Relaxed structures from a DFT study of Pd on Pb's site in Pb2ZrTiO6 (R3m)

They can include metastable forms and reference structures, such as a clean host or a free molecule. Learned potentials proposed many of the starting structures, and made any amorphous part.

A periodic cell (O78Pb25PdTi13Zr13, charge +1, atomic moments summing to 0.9 μB), relaxed in r2SCAN:
130
Lattice="11.4679 -3.3105 4.7477 8.6009 1.6552 -9.4954 2.867 8.2762 9.4954" pbc="T T T"
O 9.926 2.427 -7.624
Ti 8.565 1.656 -6.224
O 10.022 0.837 -5.367
O 7.134 0.806 -5.307
O 12.867 0.842 -5.339
O 15.727 0.808 -5.319
O 8.606 3.322 -5.307
Pb 11.322 3.353 -4.834
Zr 11.507 -0.043 -4.002
Zr 17.167 0.005 -3.861
Zr 8.548 4.902 -3.824
O 12.941 -0.898 -2.903
O 18.691 -0.857 -2.857
O 11.358 1.739 -2.879
O 17.17 1.766 -2.884
O 12.821 4.009 -2.869
O 10.178 4.206 -2.888
O 15.635 -0.849 -2.848
O 5.634 1.761 -2.811
O 6.992 4.134 -2.823
Pb 11.347 6.672 -2.461
Pb 14.326 1.67 -2.445
Pd 9.877 0.899 -1.785
Ti 14.308 -1.664 -1.51
Ti 5.758 3.269 -1.464
Ti 17.175 3.323 -1.502
Ti 11.493 3.407 -1.523
O 2.833 0.001 -0.572
O 8.505 -0.002 -0.612
O 14.2 0.006 -0.571
O 4.199 2.53 -0.584
O 9.974 2.53 -0.597
O 12.849 2.489 -0.578
O 15.723 2.454 -0.605
O 18.601 2.486 -0.558
O 17.153 4.953 -0.551
O 9.987 7.422 -0.584
O 12.878 7.446 -0.557
O 11.447 4.971 -0.548
O 7.004 2.563 -0.343
Pb 5.704 0.022 -0.043
Pb 17.141 0.002 0.023
Pb 8.536 4.956 -0.029
Pb 14.287 5.038 -0.028
Pb 11.637 -0.154 0.113
Zr 8.563 1.665 0.85
Zr 2.834 1.67 0.868
Zr 14.311 1.707 0.859
Zr 11.413 6.65 0.879
Zr 17.15 6.61 0.893
O 10.11 0.714 1.805
O 4.383 0.799 1.848
O 15.785 0.787 1.846
O 11.468 -1.585 1.869
O 7.102 0.72 1.878
O 12.791 0.758 1.865
O 2.847 3.4 1.899
O 8.653 3.379 1.914
O 14.319 3.429 1.882
O 20.017 3.391 1.872
O 7.204 5.679 1.855
O 12.926 5.745 1.872
O 18.679 5.743 1.89
O 9.905 5.755 1.879
O 15.61 5.787 1.886
O 11.43 8.391 1.88
Pb 14.251 8.299 2.235
Pb 8.519 -1.628 2.291
Pb 14.364 -1.613 2.315
Pb 17.162 3.235 2.322
Pb 5.684 3.322 2.283
Pb 11.384 3.369 2.303
Pb 8.551 8.297 2.339
Ti 5.717 0.012 3.228
Ti 14.292 4.945 3.248
Ti 11.403 0.013 3.282
Ti 8.557 4.983 3.256
Ti 20.007 4.969 3.259
O 9.983 -0.846 4.162
O 12.829 -0.82 4.198
O 5.747 1.656 4.158
O 11.376 1.667 4.16
O 17.093 1.689 4.166
O 4.241 4.12 4.199
O 7.139 4.145 4.185
O 12.862 4.113 4.163
O 18.589 4.124 4.191
O 10.02 4.215 4.211
O 15.724 4.176 4.207
O 14.252 6.622 4.171
O 20.005 6.604 4.203
O 8.531 6.652 4.156
Pb 11.435 -3.265 4.729
Pb 14.351 1.637 4.696
Pb 8.543 1.675 4.716
Pb 5.741 6.623 4.728
Pb 11.356 6.632 4.674
Pb 17.232 6.582 4.698
Zr 5.683 3.304 5.604
Zr 11.442 3.299 5.623
Zr 17.156 3.301 5.631
Zr 8.612 8.306 5.676
O 7.224 2.442 6.614
O 9.922 2.448 6.64
O 12.946 2.406 6.616
O 15.641 2.424 6.629
O 5.75 5.046 6.625
O 11.572 5.063 6.631
O 10.03 7.233 6.597
O 4.339 7.348 6.615
O 7.049 7.4 6.609
O 12.758 7.479 6.615
O 17.196 5.06 6.653
Pb 8.44 4.976 7.025
Pb 11.413 0.017 7.08
Pb 14.286 4.939 7.061
Ti 14.282 1.637 7.994
Ti 11.378 6.509 7.976
Ti 5.681 6.634 7.992
O 12.851 0.827 8.93
O 14.284 3.317 8.909
O 7.133 5.79 8.921
O 10.011 5.767 8.95
O 12.88 5.83 8.932
O 15.702 5.844 8.938
O 18.599 5.83 8.952
Pb 11.369 3.222 9.472
Zr 14.279 4.901 10.365
O 12.784 4.049 11.392
O 8.577 6.723 11.358

A periodic cell (O36Pb11PdTi6Zr6), relaxed in r2SCAN with forces of up to 0.11 eV/Å left:
60
Lattice="5.7339 -6.621 -4.7477 -2.867 8.2762 -4.7477 5.7339 6.621 4.7477" pbc="T T T"
O 4.315 2.361 -7.526
Ti 2.916 1.638 -6.432
O 4.465 0.836 -5.322
O 4.331 5.684 -5.289
O 5.782 -1.718 -5.216
O 1.425 5.725 -5.235
O 7.156 5.754 -5.248
O 1.663 0.749 -5.074
O 3.027 3.167 -5.09
Pb 5.618 3.392 -4.878
Zr 5.64 0.064 -3.872
Zr 2.835 4.984 -3.914
Zr 8.595 5.019 -3.892
Pd 1.732 2.3 -3.764
O 7.202 -1.01 -2.859
O 4.272 -0.969 -2.779
O 5.852 1.749 -2.799
O 7.248 4.007 -2.794
O 4.543 4.224 -2.834
O 3.043 6.683 -2.845
O 1.482 8.911 -2.808
O 4.253 9.073 -2.826
O 8.702 6.616 -2.676
O 7.267 9.025 -2.723
Pb 5.676 -3.092 -2.587
O 0.203 1.574 -2.636
Pb 8.452 1.89 -2.563
O 1.539 3.988 -2.634
Pb 5.522 6.568 -2.56
Pb -0.07 6.855 -2.568
Ti 2.858 -1.572 -1.551
Ti 8.582 -1.656 -1.497
Ti 5.676 3.289 -1.539
Ti -0.049 3.393 -1.528
Ti 2.812 8.277 -1.505
O 10.09 2.375 -0.554
O 4.391 7.45 -0.559
Pb 5.432 10.159 -0.643
O 8.49 -0.092 -0.485
O 7.235 2.49 -0.54
O 5.891 4.965 -0.538
O 1.571 7.313 -0.474
O 2.91 9.856 -0.5
O 4.346 12.304 -0.535
O 2.776 -0.112 -0.428
Pb 0.197 0.325 -0.446
O 4.46 2.472 -0.402
O 1.322 2.462 -0.303
Pb 8.404 5.004 -0.151
Pb 5.793 0.114 -0.052
Pb 2.635 5.006 -0.109
Zr 8.654 1.636 0.807
Zr 2.891 1.722 0.765
Zr 5.668 6.59 0.815
O 7.185 5.553 1.927
O 4.429 10.615 1.903
O 2.968 3.336 1.96
O 8.694 3.283 1.978
O 4.269 5.69 1.954
Pb 5.603 3.473 2.206

A periodic cell (O36Pb11PdTi6Zr6, charge +1, atomic moments summing to 0.9 μB), relaxed in r2SCAN:
60
Lattice="5.7339 -6.621 -4.7477 -2.867 8.2762 -4.7477 5.7339 6.621 4.7477" pbc="T T T"
O 4.216 2.352 -7.707
Ti 2.922 1.753 -6.25
O 3.172 3.414 -5.384
O 4.33 0.808 -5.346
O 1.286 5.577 -5.276
O 7.01 5.717 -5.25
O 4.185 5.985 -5.302
O 5.983 -1.719 -5.228
Pb 5.817 3.367 -4.853
O 1.58 1.209 -4.847
Zr 5.626 0.05 -3.872
Zr 2.889 4.919 -3.899
Zr 8.622 5.062 -3.842
O 7.31 -0.672 -2.875
O 1.528 3.68 -2.947
O 7.207 4.031 -2.871
O 2.707 6.702 -2.904
O 4.173 9.064 -2.894
O 4.301 -1 -2.785
Pd 1.807 1.652 -2.806
O 5.728 1.796 -2.835
O -1.232 4.314 -2.801
O 4.535 4.324 -2.848
O 1.443 9.144 -2.777
O 1.583 -0.413 -2.725
O 8.35 6.747 -2.732
O 7.18 9.206 -2.66
Pb 5.695 6.534 -2.615
Pb 0.06 6.916 -2.587
Pb 5.784 -3.268 -2.501
Pb 8.373 1.659 -2.53
Ti 2.913 -1.595 -1.463
Ti 8.58 -1.607 -1.5
Ti 5.703 3.288 -1.53
Ti -0.136 3.401 -1.515
Ti 2.848 8.321 -1.514
O 1.433 2.174 -0.832
O 7.182 2.491 -0.593
O 6.003 5.067 -0.561
O 4.308 7.41 -0.636
O 4.169 12.616 -0.562
O 8.666 0.034 -0.532
O 1.457 7.527 -0.514
O 2.976 9.959 -0.538
O 10.063 2.634 -0.42
O 4.382 2.67 -0.412
O 3.087 -0.143 -0.337
Pb 5.688 9.952 -0.215
Pb 5.744 -0.024 -0.088
Pb 2.689 5.026 -0.086
Pb 8.476 4.991 -0.079
Zr 2.897 1.712 0.724
Zr 5.585 6.58 0.796
Zr 8.593 1.694 0.887
O 2.581 3.426 1.816
O 8.277 3.512 1.846
O 4.276 5.609 1.916
O 5.373 8.395 1.867
Pb 5.754 3.265 2.284
Pb 5.754 6.664 4.605

A periodic cell (O36Pb11PdTi6Zr6, charge +1, net moment 1 μB), relaxed in HSE06 with forces of up to 0.30 eV/Å left:
60
Lattice="5.7339 -6.621 -4.7477 -2.867 8.2762 -4.7477 5.7339 6.621 4.7477" pbc="T T T"
O 4.296 2.378 -7.641
Ti 2.827 1.622 -6.232
O 4.307 0.848 -5.354
O 5.597 -1.658 -5.325
O 2.949 3.322 -5.336
O 1.438 5.802 -5.31
O 4.299 5.826 -5.341
O 7.16 5.836 -5.338
Pb 2.9 -1.583 -4.804
Pb 5.519 3.306 -4.812
Pb 3.056 8.112 -4.604
Zr 5.846 -0.058 -4.024
Zr 8.507 5.001 -3.894
Zr 2.785 4.841 -3.847
O 7.257 -0.946 -2.932
O 4.23 -0.791 -2.876
O 5.668 1.713 -2.878
O 4.422 4.171 -2.915
O 2.977 6.682 -2.923
O 8.649 6.711 -2.852
O 1.572 9.006 -2.947
O 4.26 9.006 -2.906
O 7.289 9.077 -2.887
O 1.268 4.12 -2.812
O 7.08 4.052 -2.848
Pb 8.727 1.812 -2.462
Pb -0.171 6.676 -2.537
Pb 5.719 -3.299 -2.428
Pb 5.564 6.634 -2.449
Pd 4.217 0.882 -1.765
Ti 2.807 -1.767 -1.505
Ti 8.572 -1.612 -1.515
Ti 0.09 3.281 -1.476
Ti 5.818 3.404 -1.51
Ti 2.838 8.338 -1.476
O 2.856 -0.017 -0.603
O 8.499 -0.007 -0.562
O 4.302 2.507 -0.605
O 9.992 2.454 -0.597
O 5.67 4.971 -0.556
O 1.457 7.436 -0.601
O 4.295 7.473 -0.578
O 2.874 9.929 -0.591
O 7.149 2.559 -0.533
O 7.202 7.429 -0.545
O 4.342 12.4 -0.518
O 1.295 2.527 -0.394
Pb 0.013 0.114 -0.011
Pb 2.997 4.99 -0.039
Pb 5.582 9.941 0.017
Zr 2.872 1.665 0.826
Zr 8.641 1.704 0.85
Zr 5.812 6.673 0.922
O 4.271 10.672 1.818
O 2.984 3.379 1.866
O 8.71 3.421 1.891
O 7.199 5.614 1.878
O 4.243 5.743 1.852
O 5.636 8.387 1.91
Pb 5.572 3.434 2.245

A periodic cell (O36Pb11PdTi6Zr6), relaxed in HSE06 with forces of up to 0.16 eV/Å left:
60
Lattice="5.7339 -6.621 -4.7477 -2.867 8.2762 -4.7477 5.7339 6.621 4.7477" pbc="T T T"
O 4.287 2.413 -7.631
Ti 2.83 1.626 -6.229
O 4.308 0.844 -5.369
O 7.187 5.804 -5.355
O 5.599 -1.636 -5.326
O 2.935 3.319 -5.327
O 1.45 5.83 -5.317
O 4.347 5.786 -5.331
Pb 2.896 -1.593 -4.797
Pb 5.523 3.337 -4.826
Pb 3.058 8.13 -4.707
Zr 5.829 -0.032 -3.981
Zr 8.513 4.997 -3.89
Zr 2.786 4.877 -3.833
O 7.231 -0.919 -2.884
O 4.169 -0.773 -2.914
O 5.616 1.755 -2.914
O 4.434 4.198 -2.917
O 2.965 6.665 -2.861
O 8.647 6.722 -2.873
O 1.557 9.027 -2.916
O 7.307 9.103 -2.885
O 7.092 4.046 -2.84
O 1.267 4.131 -2.811
O 4.296 9.019 -2.832
Pb 8.734 1.826 -2.46
Pb -0.132 6.67 -2.5
Pb 5.735 -3.347 -2.418
Pb 5.517 6.634 -2.444
Pd 4.085 0.948 -1.876
Ti 2.812 -1.748 -1.508
Ti 8.588 -1.62 -1.51
Ti 0.078 3.291 -1.47
Ti 5.786 3.382 -1.518
Ti 2.836 8.327 -1.501
O 2.796 0.001 -0.63
O 4.248 2.541 -0.637
O 9.977 2.487 -0.592
O 5.659 4.96 -0.564
O 1.441 7.44 -0.591
O 4.292 7.462 -0.551
O 2.881 9.914 -0.575
O 8.599 -0.031 -0.543
O 7.117 2.51 -0.539
O 7.203 7.431 -0.542
O 4.358 12.371 -0.529
O 1.274 2.544 -0.379
Pb 0.016 0.099 -0.017
Pb 2.985 4.974 -0.042
Pb 5.575 9.929 0.003
Zr 2.885 1.652 0.814
Zr 8.614 1.681 0.871
Zr 5.798 6.667 0.915
O 4.239 5.726 1.846
O 4.275 10.663 1.826
O 2.974 3.382 1.851
O 8.72 3.42 1.884
O 7.173 5.584 1.873
O 5.635 8.377 1.923
Pb 5.596 3.402 2.244

A periodic cell (O36Pb11PdTi6Zr6, charge -1, net moment 1 μB), relaxed in HSE06 with forces of up to 0.12 eV/Å left:
60
Lattice="5.7339 -6.621 -4.7477 -2.867 8.2762 -4.7477 5.7339 6.621 4.7477" pbc="T T T"
O 4.197 2.492 -7.622
Ti 2.881 1.644 -6.229
O 4.292 0.84 -5.352
O 5.669 -1.644 -5.339
O 2.893 3.319 -5.329
O 1.355 5.793 -5.288
O 4.272 5.828 -5.318
O 7.13 5.795 -5.345
Pb 5.723 3.311 -4.765
Pb 3.055 8.107 -4.746
Zr 5.764 -0.031 -3.941
Zr 2.861 4.865 -3.852
Zr 8.575 5.025 -3.894
O 5.738 1.785 -2.95
O 4.167 -0.932 -2.929
O 7.214 -0.888 -2.893
O 7.097 4.096 -2.882
O 4.433 4.162 -2.882
O 2.844 6.663 -2.9
O 8.606 6.749 -2.887
O 1.477 9.001 -2.886
O 4.218 9.014 -2.874
O 7.234 9.064 -2.867
O 1.281 4.112 -2.849
Pb 5.954 -3.378 -2.472
Pb 0.092 6.683 -2.483
Pb 8.663 1.838 -2.443
Pb 5.71 6.649 -2.402
Pd 3.99 0.99 -1.872
Ti 2.876 -1.707 -1.494
Ti 8.625 -1.634 -1.508
Ti 0.074 3.304 -1.486
Ti 5.742 3.365 -1.498
Ti 2.869 8.322 -1.504
O 8.55 -0.016 -0.576
O 7.121 2.514 -0.584
O 9.96 2.512 -0.577
O 5.746 5.002 -0.599
O 1.421 7.419 -0.599
O 4.274 7.435 -0.583
O 7.169 7.45 -0.562
O 2.836 9.885 -0.567
O 4.272 12.349 -0.606
O 2.676 -0.092 -0.481
O 4.285 2.671 -0.475
O 1.278 2.509 -0.429
Pb 0.106 0.094 -0.026
Pb 2.939 4.984 -0.032
Pb 8.613 4.967 -0.039
Pb 5.682 9.971 0.015
Zr 2.917 1.659 0.812
Zr 8.638 1.656 0.87
Zr 5.776 6.678 0.895
O 4.219 5.683 1.832
O 4.302 10.685 1.824
O 2.758 3.385 1.882
O 8.509 3.382 1.875
O 7.154 5.635 1.867
O 5.625 8.385 1.904
Pb 5.833 3.443 2.24

A periodic cell (O36Pb11PdTi6Zr6, charge -2), relaxed in HSE06:
60
Lattice="5.7339 -6.621 -4.7477 -2.867 8.2762 -4.7477 5.7339 6.621 4.7477" pbc="T T T"
O 4.262 2.388 -7.62
Ti 2.881 1.668 -6.221
O 5.749 -1.622 -5.416
O 4.218 0.762 -5.314
O 2.93 3.315 -5.32
O 1.359 5.777 -5.303
O 7.07 5.77 -5.288
O 4.246 5.881 -5.289
Pb 5.759 3.316 -4.752
Pb -0.015 3.376 -4.776
Pb 3.053 8.133 -4.802
Zr 5.668 -0.022 -3.876
Zr 2.875 4.891 -3.863
Zr 8.601 5.017 -3.92
O 4.277 -1.33 -3.081
O 7.186 -0.866 -2.89
O 5.619 1.769 -2.899
O 1.315 4.046 -2.891
O 7.137 4.009 -2.915
O 4.447 4.21 -2.86
O 8.507 6.716 -2.859
O 4.259 8.942 -2.857
O 1.506 9.049 -2.899
O 7.282 9.111 -2.889
O 2.736 6.645 -2.843
Pb 5.883 -3.309 -2.506
Pb 8.678 1.829 -2.471
Pb 0.104 6.697 -2.471
Pb 5.767 6.633 -2.427
Pd 3.954 1.032 -1.746
Ti 2.93 -1.626 -1.571
Ti 8.637 -1.666 -1.516
Ti 0.091 3.317 -1.511
Ti 5.691 3.368 -1.455
Ti 2.862 8.295 -1.505
O 8.59 -0.002 -0.609
O 7.072 2.474 -0.561
O 9.917 2.608 -0.576
O 5.853 5.065 -0.64
O 4.217 7.386 -0.551
O 1.356 7.509 -0.574
O 7.1 7.571 -0.577
O 2.882 9.9 -0.595
O 4.243 12.428 -0.591
O 2.685 -0.083 -0.512
O 1.259 2.497 -0.41
O 4.304 2.913 -0.298
Pb 8.657 4.876 -0.155
Pb 0.165 0.055 -0.023
Pb 2.914 5.062 -0.033
Zr 2.935 1.703 0.827
Zr 8.634 1.622 0.856
Zr 5.805 6.669 0.886
O 4.246 5.661 1.83
O 7.232 5.676 1.838
O 4.33 10.704 1.821
O 8.372 3.29 1.921
O 2.692 3.375 1.949
O 5.578 8.358 1.926
Pb 5.932 3.384 2.226

A periodic cell (O36Pb11PdTi6Zr6, charge +1, net moment 1 μB), relaxed in HSE06 with forces of up to 0.13 eV/Å left:
60
Lattice="5.7339 -6.621 -4.7477 -2.867 8.2762 -4.7477 5.7339 6.621 4.7477" pbc="T T T"
O 4.275 2.401 -7.608
Ti 2.827 1.615 -6.222
O 4.308 0.841 -5.366
O 7.191 5.816 -5.356
O 5.576 -1.646 -5.295
O 2.938 3.317 -5.317
O 1.446 5.836 -5.313
O 4.351 5.79 -5.329
Pb 5.482 3.335 -4.855
Pb 5.718 -6.541 -4.778
Pb 2.905 -1.645 -4.825
Pb 3.051 8.12 -4.696
Zr 5.868 -0.018 -4.023
Zr 8.527 4.996 -3.901
Zr 2.786 4.874 -3.821
O 3.024 -3.176 -2.875
O 7.237 -0.912 -2.892
O 4.175 -0.682 -2.856
O 5.585 1.757 -2.929
O 4.436 4.2 -2.909
O 2.975 6.677 -2.878
O 8.652 6.718 -2.87
O 1.557 9.046 -2.921
O 7.304 9.106 -2.88
O 1.273 4.13 -2.788
O 7.105 4.052 -2.828
O 4.294 9.021 -2.836
Pb 8.795 1.758 -2.469
Pb -0.17 6.626 -2.517
Pb 5.518 6.651 -2.454
Pb 5.705 -3.356 -2.413
Pd 4.008 0.999 -1.932
Ti 5.862 3.423 -1.564
Ti 2.794 -1.762 -1.5
Ti 8.586 -1.624 -1.504
Ti 0.086 3.288 -1.461
Ti 2.85 8.341 -1.507
O 4.234 2.439 -0.721
O 2.79 0.023 -0.646
O 9.967 2.493 -0.592
O 5.653 4.943 -0.552
O 1.461 7.432 -0.594
O 4.29 7.457 -0.553
O 2.888 9.919 -0.575
O 8.598 -0.022 -0.54
O 7.102 2.533 -0.521
O 7.2 7.425 -0.538
O 4.36 12.375 -0.516
O 1.274 2.537 -0.368
Pb 2.988 5.03 -0.032
Pb 5.597 9.915 0.016
Zr 2.84 1.638 0.862
Zr 8.616 1.679 0.871
Zr 5.823 6.655 0.914
O 3.003 3.387 1.843
O 4.229 5.761 1.845
O 4.29 10.684 1.831
O 7.187 5.577 1.876
O 5.629 8.374 1.926
Pb 5.57 3.387 2.233

A periodic cell (O36Pb11PdTi6Zr6, charge +2), relaxed in HSE06:
60
Lattice="5.7339 -6.621 -4.7477 -2.867 8.2762 -4.7477 5.7339 6.621 4.7477" pbc="T T T"
O 4.27 2.398 -7.657
Ti 2.837 1.632 -6.232
O 2.883 3.337 -5.361
O 5.523 -1.677 -5.339
O 4.33 0.921 -5.329
O 4.222 5.885 -5.322
O 7.142 5.963 -5.322
O 1.504 5.994 -5.24
Pb 5.531 3.247 -4.782
Pb 3.116 7.896 -4.611
Zr 5.815 -0.078 -4.048
Zr 8.509 5.019 -3.9
Zr 2.796 4.775 -3.829
O 7.217 -1.069 -3.016
O 1.552 8.841 -3.046
O 4.167 9.024 -2.982
O 4.371 4.025 -2.896
O 7.023 4.117 -2.885
O 3.052 6.626 -2.883
O 7.207 8.975 -2.914
O 2.994 -3.217 -2.79
O 4.247 -0.78 -2.846
O 5.796 1.649 -2.8
O 1.222 4.154 -2.812
O 8.668 6.689 -2.808
Pb -0.141 6.7 -2.601
Pb 8.656 1.803 -2.463
Pb 5.723 -3.234 -2.436
Pb 5.684 6.719 -2.437
Pd 4.354 0.837 -1.679
Ti 8.595 -1.64 -1.586
Ti 2.797 -1.724 -1.505
Ti 0.083 3.273 -1.471
Ti 5.821 3.45 -1.501
Ti 2.84 8.334 -1.493
O 2.779 9.972 -0.672
O 2.854 0.033 -0.628
O 8.156 0.021 -0.607
O 10.03 2.33 -0.581
O 5.629 5.014 -0.562
O 1.487 7.396 -0.604
O 4.316 7.568 -0.575
O 4.403 2.469 -0.531
O 7.243 2.737 -0.529
O 7.208 7.409 -0.539
O 4.365 12.42 -0.493
O 1.343 2.594 -0.387
Pb 2.962 5.039 -0.1
Pb 8.583 5.045 -0.094
Pb 0.008 0.137 -0.021
Pb 5.572 9.918 0.03
Zr 2.871 1.669 0.815
Zr 8.61 1.733 0.852
Zr 5.803 6.685 0.939
O 4.208 10.611 1.807
O 7.182 5.599 1.886
O 4.161 5.827 1.876
O 5.69 8.398 1.911
O 3.018 3.345 1.953
Pb 5.609 3.388 2.225

A periodic cell (O36Pb11PdTi6Zr6, charge +1, net moment 1 μB), relaxed in DD-RSH-CAM:
60
Lattice="5.7339 -6.621 -4.7477 -2.867 8.2762 -4.7477 5.7339 6.621 4.7477" pbc="T T T"
O 4.292 2.379 -7.655
Ti 2.823 1.623 -6.232
O 4.303 0.84 -5.371
O 4.299 5.831 -5.357
O 5.62 -1.66 -5.328
O 2.954 3.315 -5.337
O 1.423 5.777 -5.322
O 7.153 5.826 -5.35
Pb 2.892 -1.575 -4.773
Pb 5.512 3.307 -4.786
Pb 5.749 -6.512 -4.741
Pb 3.056 8.119 -4.582
Zr 5.857 -0.063 -4.025
Zr 8.499 5.007 -3.89
Zr 2.775 4.834 -3.842
O 7.275 -0.938 -2.94
O 4.246 -0.793 -2.876
O 5.664 1.705 -2.883
O 7.065 4.058 -2.858
O 4.411 4.163 -2.916
O 2.966 6.681 -2.939
O 8.637 6.721 -2.859
O 1.571 9.008 -2.942
O 4.251 9.004 -2.921
O 7.289 9.084 -2.89
O 1.261 4.106 -2.821
Pb -0.186 6.678 -2.524
Pb 5.72 -3.293 -2.389
Pb 8.725 1.816 -2.437
Pb 5.562 6.638 -2.416
Pd 4.241 0.864 -1.772
Ti 2.803 -1.767 -1.505
Ti 8.57 -1.607 -1.512
Ti 0.098 3.278 -1.47
Ti 5.821 3.401 -1.513
Ti 2.827 8.343 -1.472
O 2.889 -0.024 -0.605
O 8.513 -0.008 -0.568
O 4.32 2.483 -0.614
O 10.001 2.456 -0.591
O 7.164 2.565 -0.557
O 5.678 4.967 -0.566
O 1.45 7.444 -0.605
O 4.285 7.474 -0.592
O 2.869 9.928 -0.595
O 7.2 7.435 -0.549
O 4.331 12.407 -0.534
O 1.305 2.517 -0.409
Pb 3.008 4.983 -0.016
Pb 5.569 9.948 0.034
Zr 2.874 1.666 0.827
Zr 8.639 1.709 0.854
Zr 5.815 6.677 0.93
O 2.989 3.383 1.849
O 4.252 5.736 1.845
O 4.263 10.683 1.813
O 8.692 3.429 1.883
O 7.217 5.639 1.873
O 5.628 8.395 1.906
Pb 5.565 3.432 2.269

A periodic cell (O36Pb11PdTi6Zr6), relaxed in DD-RSH-CAM:
60
Lattice="5.7339 -6.621 -4.7477 -2.867 8.2762 -4.7477 5.7339 6.621 4.7477" pbc="T T T"
O 4.283 2.409 -7.649
Pb 2.869 4.936 -7.133
Ti 2.823 1.626 -6.231
O 4.303 0.839 -5.388
O 4.346 5.788 -5.35
O 7.177 5.8 -5.363
O 5.624 -1.638 -5.334
O 2.942 3.316 -5.333
O 1.435 5.802 -5.328
Pb 2.895 -1.586 -4.764
Pb 5.52 3.327 -4.799
Pb 5.754 -6.521 -4.739
Pb 3.068 8.121 -4.68
Zr 5.84 -0.04 -3.987
Zr 8.502 5.002 -3.886
Zr 2.775 4.87 -3.825
O 7.253 -0.915 -2.897
O 4.188 -0.774 -2.918
O 5.615 1.745 -2.92
O 7.076 4.05 -2.854
O 4.42 4.189 -2.92
O 2.96 6.661 -2.872
O 8.632 6.729 -2.877
O 1.558 9.027 -2.916
O 7.303 9.107 -2.884
O 1.26 4.113 -2.821
O 4.286 9.017 -2.849
Pb -0.142 6.676 -2.483
Pb 8.732 1.829 -2.429
Pb 5.514 6.629 -2.414
Pd 4.086 0.947 -1.877
Ti 2.807 -1.746 -1.508
Ti 8.589 -1.615 -1.51
Ti 0.086 3.288 -1.465
Ti 5.789 3.38 -1.52
Ti 2.828 8.333 -1.498
O 2.826 -0.013 -0.624
O 8.6 -0.028 -0.553
O 4.272 2.524 -0.634
O 7.132 2.521 -0.56
O 9.986 2.487 -0.591
O 5.667 4.958 -0.573
O 1.436 7.447 -0.597
O 4.287 7.464 -0.566
O 2.878 9.916 -0.584
O 7.201 7.439 -0.544
O 4.342 12.386 -0.546
O 1.287 2.536 -0.398
Pb 2.996 4.961 -0.016
Pb 5.565 9.939 0.023
Zr 2.888 1.652 0.814
Zr 8.619 1.688 0.876
Zr 5.8 6.67 0.92
O 2.978 3.384 1.835
O 4.248 5.724 1.843
O 4.267 10.676 1.817
O 8.694 3.426 1.877
O 7.19 5.611 1.867
O 5.624 8.386 1.914
Pb 5.587 3.404 2.272

A periodic cell (O36Pb11PdTi6Zr6, charge -1, net moment 1 μB), relaxed in DD-RSH-CAM with forces of up to 0.13 eV/Å left:
60
Lattice="5.7339 -6.621 -4.7477 -2.867 8.2762 -4.7477 5.7339 6.621 4.7477" pbc="T T T"
O 4.202 2.486 -7.627
Ti 2.882 1.645 -6.232
O 4.291 0.838 -5.362
O 7.132 5.8 -5.355
O 5.679 -1.649 -5.345
O 2.9 3.312 -5.332
O 1.352 5.785 -5.3
O 4.276 5.83 -5.33
Pb 2.876 -1.656 -4.753
Pb 5.722 3.311 -4.74
Pb 3.06 8.105 -4.733
Zr 5.766 -0.034 -3.942
Zr 8.569 5.03 -3.888
Zr 2.852 4.862 -3.847
O 5.741 1.778 -2.957
O 4.171 -0.931 -2.93
O 7.217 -0.894 -2.905
O 1.276 4.108 -2.854
O 7.089 4.099 -2.891
O 4.428 4.152 -2.889
O 2.85 6.663 -2.913
O 8.604 6.751 -2.89
O 1.477 9.001 -2.889
O 4.216 9.012 -2.886
O 7.241 9.07 -2.872
Pb 0.084 6.692 -2.464
Pb 5.953 -3.371 -2.446
Pb 8.651 1.845 -2.421
Pb 5.714 6.654 -2.374
Pd 3.971 1.001 -1.89
Ti 2.871 -1.709 -1.488
Ti 8.626 -1.63 -1.509
Ti 0.071 3.302 -1.478
Ti 5.737 3.368 -1.497
Ti 2.865 8.32 -1.509
O 8.541 -0.02 -0.58
O 7.128 2.525 -0.602
O 9.965 2.508 -0.583
O 5.741 5.001 -0.607
O 1.424 7.419 -0.611
O 4.271 7.44 -0.595
O 7.171 7.453 -0.567
O 2.841 9.885 -0.585
O 4.272 12.349 -0.612
O 2.69 -0.104 -0.486
O 4.3 2.662 -0.48
O 1.273 2.504 -0.431
Pb 0.127 0.107 -0.013
Pb 2.942 4.98 -0.012
Pb 5.67 9.971 0.038
Zr 2.92 1.663 0.813
Zr 8.64 1.654 0.875
Zr 5.773 6.68 0.902
O 4.215 5.689 1.832
O 4.295 10.685 1.819
O 2.767 3.386 1.877
O 8.508 3.383 1.867
O 7.158 5.641 1.861
O 5.631 8.388 1.898
Pb 5.826 3.427 2.27
